B3LYP predicts that Tm2CdS4 (space group Fd-3m) (remark: 4f levels left out) has a calculated min. direct gap of 2.51 eV. When it is measured, the band gap is 2.4 eV (spinel).
LAK predicts that α-magnesium antimonide (based on the r²SCAN-rVV10 crystal structure) has a calculated min. direct gap of 1.77 eV.
G0W0@r²SCAN predicts that 2H-molybdenum diselenide (based on the r²SCAN-rVV10 crystal structure) has a calculated min. direct gap of 1.80 eV. As measured, it has a smallest direct gap of 1.69 eV (2H, single crystal, 77 K, A exciton series limit, E perpendicular to c, exciton absorption series).
r²SCANh gives SmAlO3 (space group Pnma) (remark: 4f levels left out) a calculated min. direct gap of 6.04 eV.
RPBE predicts that half-Heusler titanium cobalt antimonide has a calculated min. direct gap of 1.68 eV.
PBE0 predicts that orthorhombic yttrium fluoride has a calculated min. direct gap of 10.88 eV.
r²SCAN0 predicts that zircon-type yttrium chromate(V) has a calculated min. direct gap of 3.43 eV.
PBE0 gives marcasite-type ruthenium diphosphide (single point on the r2SCAN geometry) a calculated min. direct gap of 2.47 eV.
B3LYP predicts that m-lanthanum vanadate (single point on the r2SCAN geometry) has a calculated min. direct gap of 5.53 eV.
B3LYP gives monoclinic neodymium phosphate (remark: 4f levels left out) a calculated min. direct gap of 7.71 eV.
G0W0@r²SCAN, plus r²SCAN's shift by spin-orbit coupling gives AgNbO3 (space group Pbcm) (on the r2SCAN structure) a calculated min. direct gap of 3.31 eV. In experiments on it, the optical gap is 2.8 eV (roughly, at an unstated temperature, by optical absorption, on a polycrystal).
vdW-DF-cx predicts that 3R-copper indium oxide has a calculated min. direct gap of 0.74 eV.
GGA-PBEsol predicts that B8 Cd12 Ge17 O58 (space group P-4) has a calculated min. direct gap of 2.20 eV.
an optimally tuned hybrid with spin-orbit coupling predicts that δ-yttrium sulfide (single point on the r2SCAN geometry) has a calculated min. direct gap of 2.88 eV. In experiments on Y2S3 (P21/m), the band gap is 2.58 eV (monoclinic).
QSGW with the vertex gives cubic perovskite barium zirconate (single point on the r2SCAN geometry) a calculated min. direct gap of 6.24 eV. As measured, it has a smallest direct gap of 4.86 eV (cubic perovskite, UV-visible transmittance).
HSE predicts that Li2 Mo1 O6 Te1 (space group P2_1/c) has a calculated min. direct gap of 4.39 eV.